First-principles data

Formula	Symmetry	System	Functional	Remark	Result	expt.
WC-type NTa	-	-	LAK	-	volume 11.1 A^3/atom	volume = 10.78 Å³/atom (diffraction)
InGaN2	P3m1	-	GW (G0W0 from PBE)	-	theoretical energy band gap 0.79 eV	In0.5Ga0.5N (alloy, wurtzite, P63mc): band gap = 1.75 eV (film, 295 K, optical absorption)
C2HfNb	Fd-3m	-	PBE	-	electronic density of states near the Fermi level (within about 0.4 eV) 0.305 states/eV per atom; ΔE relative to the P4/mmm configuration -17.70 meV per atom	-
MnPd	R-3m	-	PBE	not the ground state	mass density 8.793 g/cm3; average nearest-neighbour interatomic distance 2.698 Å; unit-cell parameter a 2.876 Å; lattice constant c 12.76 Å; mean distance d_avg of the 12 nearest atoms from the Mn site 2.787 Å	-
MgNiO2	R-3m	-	PBEsol	-	unit-cell parameter a 2.979 Å; lattice constant c 14.19 Å; mass density 5.255 g/cm3; average nearest-neighbour interatomic distance 2.087 Å	-
HgIn2Se4	I-4	-	PBE	-	electron effective mass m* 0.08 m0	-
LiAg2Cd	Fm-3m	-	MACE-MPA-0 (machine-learned potential)	without LO-TO splitting	ω_max(Γ) 259 cm-1	-
ordered Ta0.25Nb0.75N	Pmm2	-	MS2	-	theoretical energy band gap 0.50 eV	-
CLi	Immm	-2.25% biaxial strain in the (100) plane, other dimensions held	PBE0@PBE	-	theoretical lowest direct bandgap 5.422 eV	-
LaPt2Ti	Fm-3m	-	r2SCAN	not the ground state	electronic density of states near the Fermi level (within about 0.2 eV) 0.988 states/eV per atom; mean magnitude of the group velocity on the Fermi surface 3.557 10⁵ m/s; spin polarization ratio near the Fermi energy 51.87 %; largest local magnetic moment (spin contribution) 1.377 μB	-
NbSi8W3	Cmmm	-	PBEsol	-	unit-cell parameter a 4.549 Å; unit cell dimension b 7.903 Å; lattice constant c 9.089 Å; mass density 8.833 g/cm3; average nearest-neighbour interatomic distance 2.616 Å; shortest center-to-vertex distance in the Si coordination polyhedron 2.604 Å	-
LaO3Sc	P3m1	-	B3LYP	-	theoretical energy band gap 5.49 eV	LaO3Sc (Pnma): band gap = 6.0 eV (onset of optical conductivity)
antifluorite Mg2Sn	Fm-3m	-	LDA	-	frequency of the lowest Γ-point optical mode (negative values denote imaginary frequencies) 196.4 cm-1	-
4H-SZn	-	+1.2% biaxial strain in the (0001) plane	PBE	-	volume 20.5 A^3/atom	unstrained SZn (4-layer polytype, P63mc): volume = 19.81 Å³/atom (diffraction)
ordered Sn0.125Si0.875C	Pm	-	r2SCAN	-	volume 11.0 A^3/atom	-
NiAg9	P-6m2	-	r2SCAN	-	electronic density of states near the Fermi level (within about 0.2 eV) 0.397 states/eV per atom; spin polarization ratio near the Fermi energy -25.50 %; largest local magnetic moment (spin contribution) 0.535 μB	-